Simulation summary

Compound	Space group	System	Functional	Remark	Result	experimental value
orthorhombic ordered Ge0.25Si0.75O2	No. 71	-	DFT-PBEsol	-	lattice constant a 5.472 Å; lattice constant b 5.990 Å; lattice constant c 6.038 Å; density 4.780 g/cm³; mean distance to the nearest neighbour 1.781 Å; shortest distance from Ge to its first shell of neighbours 1.859 Å	-
monoclinic Ge2Si5	No. 8	at 1 GPa	DFT-PBEsol	-	lattice constant a 16.89 Å; lattice constant b 3.885 Å; lattice constant c 9.491 Å; density 3.285 g/cm³; mean distance to the nearest neighbour 2.357 Å; shortest distance from Si to its first shell of neighbours 2.338 Å	-
monoclinic ordered Ga2Se1.5Te1.5	No. 10	-	PBE+D3(BJ)	-	calculated band gap 0.00 eV	-
tetragonal TiWTe8	No. 89	-	revPBE	doubtful: it includes the strain energy of another functional's geometry	formation energy -0.15 eV/atom	-
vacancy-ordered double perovskite Cs2PdCl6	Fm-3m	-	SevenNet-0+D3(BJ) (machine-learned potential)	-	volume 30.0 Å³/atom	-
CdZn5S6	R3m	+2% uniaxial strain along [0001]	Stillinger-Weber (force field)	-	volume 20.7 Å³/atom	-
boron arsenide (BAs)	-	2D sheet	DFT (LDA)	without LO-TO splitting	highest zone-center phonon 846 cm-1	-
KLiSe	P4/nmm	-0.8% uniaxial strain along [100]	PBE+D4	-	volume 24.0 Å³/atom	unstrained KLiSe (P4/nmm): volume 24.62 Å³/atom (diffraction)
wurtzite Si0.5Ge0.5	No. 186	+3% biaxial strain in the (0001) plane, other dimensions held	PET-OMat-S (machine-learned potential)	-	lowest optical phonon at the zone centre (negative if imaginary) 74.89 cm⁻¹	-
orthorhombic GeSi2N4	No. 74	+2.25% shear strain between [010] and [001]	GFN1-xTB (tight binding)	-	energy relative to the unstrained cell 2.603 meV/atom; shear stress 3.931 GPa	-
bct silicon	No. 139	-	DFT (LDA)	-	shear modulus (Hill average) 45.60 GPa; Young's modulus (Hill average) 116.7 GPa; elastic constant C11 144.0 GPa; elastic constant C12 62.58 GPa; elastic constant C13 48.40 GPa; elastic constant C33 192.4 GPa	Si (Fd-3m): Young's modulus 163 GPa (single crystal, listed for {111} crack plane); Si (diamond, Fd-3m): shear modulus 67 GPa (298 K, in the (111) plane)
wurtzite gallium nitride	-	+3.6% shear strain between [0001] and [11-20]	DFT-PBE	-	energy relative to the unstrained cell 4.246 meV/atom; shear stress 3.211 GPa	-
B1-molybdenum mononitride	-	-	r²SCAN+D3(BJ)	-	volume 10.0 Å³/atom	MoN (P63mc): volume 10.01 Å³/atom (diffraction)
NaGaSSe	-	2D sheet	DFT (LDA)	doubtful	work function 7.61 eV	-
trigonal AlBN2	No. 156	-4.5% biaxial strain in the (0001) plane	DFT-PBE	-	volume 7.7 Å³/atom	-
trigonal InGaAlN3	No. 156	-1.5% biaxial strain in the (0001) plane	MACE-MPA-0 (machine-learned potential)	-	energy relative to the unstrained cell 6.520 meV/atom; mean in-plane stress, positive in tension -5.673 GPa	-
tetragonal ordered InP0.25As0.25Sb0.5	No. 82	-	DFT (r2SCAN)	without LO-TO splitting	highest zone-center phonon 299 cm-1	-
indium(I) iodide (InI)	-	2D sheet, +1% uniaxial strain in its plane, at right angles to a shortest lattice vector, other dimensions held	DFT-PBE	-	mean distance to the nearest neighbour 3.233 Å; height between the outermost atoms 3.420 Å; shortest distance from In to its first shell of neighbours 3.233 Å; longest distance from In to its first shell of neighbours 3.516 Å	-
NiBNP	P-6m2	-	rev-vdW-DF2	doubtful	mean Fermi velocity 2.846 10⁵ m/s	-
orthorhombic Hf4CN2	No. 67	+0.8% biaxial strain in the (001) plane	SevenNet-0 (machine-learned potential)	-	volume 13.9 Å³/atom	-
ilmenite-type manganese metastannate	-	at 6 GPa	DFT-PBEsol	-	magnetic moment 0.00 μB/atom	-
TiAl	R-3m	-	DFT-PBEsol	-	density of states within about 0.2 eV of the Fermi level 1.113 states/eV per atom; mean Fermi velocity 2.778 10⁵ m/s	-
rhombohedral BiSb3S3Te3	No. 160	-	DFT (LDA)	doubtful: it includes the strain energy of another functional's geometry	formation energy -0.18 eV/atom	-
orthorhombic copper germanium selenide	No. 44	+1% biaxial strain in the (001) plane, other dimensions held	DFT (r2SCAN)	-	calculated band gap 0.00 eV	unstrained Cu2GeSe3 (Imm2): band gap 0.78 eV (direct)